Crystal & Space group & experimental value & Theory & Result \\
\hline
AgCd2GaS4 & #121 & AgCd2GaS4 (Pmn21): band gap = 2.28 eV (single crystal, 297 K, optical absorption edge) & GW (G₀W₀@r2SCAN) & calculated VBM–CBM gap 2.2 eV \\
C2H2N8O3Pb & #15 & volume = 10.68 Å³/atom (293 K, diffraction) & r2SCAN+rVV10 & volume per atom 10 Å³ per atom \\
Zr3Al2O & #213 & - & DFT (r2SCAN) & average atomic basin volume of zirconium from Bader analysis 16.5 Å³; average atomic basin volume of aluminum from Bader analysis 19.9 Å³; average atomic basin volume of oxygen from Bader analysis 10.7 Å³ \\
Ca2Rh5GaGe2 & #127 & - & DFT (r2SCAN) & minimum rhodium–germanium bond distance d_min 2.45 angstrom; minimum rhodium–gallium bond distance d_min 2.68 angstrom; minimum calcium–germanium bond distance d_min 2.81 angstrom \\